Simulation summary

[DFT (LDA)] Nb4S2Se2Ta (space group C2/m): enthalpy of formation = -0.90 eV/atom
[r²SCAN+rVV10] Cd2InNaTe4 (space group I-42m): enthalpy of formation = -0.60 eV/atom
[hybrid DFT (HSE06)] dolomite-type C2CdMgO6 (space group R-3): computed electronic band gap = 5.79 eV
[r²SCAN, against HSE06's band edges] BaO3Sr2 (space group P-3m1), Rb replacing Ba: acceptor ionization energy = 0.76 eV, deepest defect transition level, from the nearer of the VBM and CBM = 0.76 eV
[DFT (r2SCAN)] Hf3Lu4O12 (space group P-1), (2-10) surface: specific surface energy = 1.23 J m-2
[hybrid DFT (HSE06)] rock-salt LaP (space group Fm-3m): computed electronic band gap = 0.12 eV
[hybrid DFT (HSE06)] Ag2MgSe4Si (space group I-4): enthalpy of formation = -0.65 eV/atom
[DFT (r2SCAN)] higher manganese silicide Mn4Si7, Cl interstitial (remark: with the framework broken): Cl–host binding energy for a single guest atom = -5.89 eV
[DFT (r2SCAN)] GeNiRh (space group Pnma), (112) surface, ISPIN = 1: vacuum work function = 4.83 eV
[r²SCAN+rVV10] tetradymite-type Hf2PTe2: bulk modulus = 45 GPa
[DFT (r2SCAN)] BiPdSe (space group P213), (100) surface (remark: on (100), S next to Pd, H to Se): H2S dissociation barrier relative to the adsorbed molecule at the r2SCAN level = 0.54 eV, activation barrier Ea for dissociative adsorption of H2S(g) calculated with the r2SCAN functional = 0.20 eV, DFT-r2SCAN energy of side-by-side H2S dissociation products = 0.06 eV, transition-state energy ETS for dissociative adsorption of H2S (r²SCAN) = 0.197 eV
[derived from HSE06, and from the study of self-trapping (r²SCAN, with the carrier's self-interaction removed)] Ba3NaO6Sb (space group R-3c): computed band gap minus the self-trapped hole level depth = 2.96 eV
[DFT (r2SCAN)] AsTiZr (space group I4/mmm), (001) surface: vacuum work function = 2.86 eV
[DFT (r2SCAN)] AsBi3S3 (space group P21/m), neutral S vacancy: total magnetic moment change ΔM upon vacancy formation = 0.00 μ_B
[hybrid DFT (HSE06)] CaMn3O12Sr3Ti (space group Pma2): largest local moment = 2.53 μ_B, saturation magnetisation μ_0M_s = 0.00 T, energy change from FM to the most stable non-FM ordering = -56 meV per magnetic atom
[DFT (r2SCAN)] Fe3Zn5 (space group Cmmm): G-modulus = 55 GPa, elastic modulus (E) = 144 GPa
[r²SCAN+D4] Ge4Sb2Te7 (space group R-3m): G-modulus = 27 GPa, elastic modulus (E) = 66 GPa
[DFT (r2SCAN)] Nb2Si (space group Pnma): V/N = 16.5 Å³/atom
[the study of doping limits (r²SCAN, against HSE06's band edges)] tetragonal SrSnO3 (space group I4/mcm): depth of the n-type pinning level below the bottom of the conduction band = -0.91 eV, Fermi-level limit for hole doping, measured upward from the top of the valence band = 1.03 eV
[DFT (r2SCAN)] O6Sc3Ti (space group Ia-3), (111) surface (remark: on (111), with the saddle 0.02 eV below the gas): activation barrier Ea for dissociative adsorption of H2(g) calculated with the r2SCAN functional = 0 eV
[DFT (r2SCAN)] Fe2Ge2La (space group I4/mmm), (001) surface: vacuum work function = 2.06 eV
[r²SCAN+rVV10, averaged at 300 K] K3O8ScV2 (space group P-3m1): average effective mass of holes = 2.79 m0
[DFT (r2SCAN)] KLaSe4Si (space group P21), (001) surface: specific surface energy = 0.15 J m-2
[DFT (r2SCAN)] Fe4GaV3 (space group R-3m): ρ = 7.37 g/cc, energy relative to competing phases = 69 meV per atom, atomisation energy per atom = 4.54 eV/atom, D(EF) = 0.85 per eV per atom
[DFT (r2SCAN)] Nb3AlC2 (space group P63/mmc), dilute Cu solute: copper heat of solution = 0.86 eV, copper solution energy E_sol at saturation = 1.38 eV, relaxation volume of the Cu solute = 0.3 Å³, enthalpy of solution at saturation relative to that from the pure element = 0.52 eV
[r²SCAN+rVV10] alpha-germanium(II) selenide (space group Pnma): bulk modulus = 29 GPa; vs expt.: bulk modulus = 37.9 GPa
[r²SCAN+rVV10] Bi5ClSr8 (space group I-4): net magnetization = 0.00 μ_B/atom
[r²SCAN+rVV10] Sc3Ni2Ir (space group P4/mmm), (001) surface, no spin: specific surface energy = 2.19 J m-2
[the study of doping limits (r²SCAN, against HSE06's band edges)] LiMgAs (space group F-43m): Fermi-level limit for hole doping, measured upward from the top of the valence band = 0.16 eV, depth of the n-type pinning level below the bottom of the conduction band = -0.08 eV
[DFT (r2SCAN)] Al2ZnZr (space group P4/mmm), ISPIN = 1: ρ = 5.23 g/cc, atomisation energy per atom = 4.10 eV/atom, D(EF) = 0.234 per eV per atom
[r²SCAN+U ΔSCF, scaled to measurement] Al2O7SiSr2 (space group Cmm2): estimated lowest 4f→5d absorption energy of Ce³⁺ = 3.69 eV
[DFT (PBEsol)] BeGa2S4 (space group I-4), (102) surface: specific surface energy = 0.70 J m-2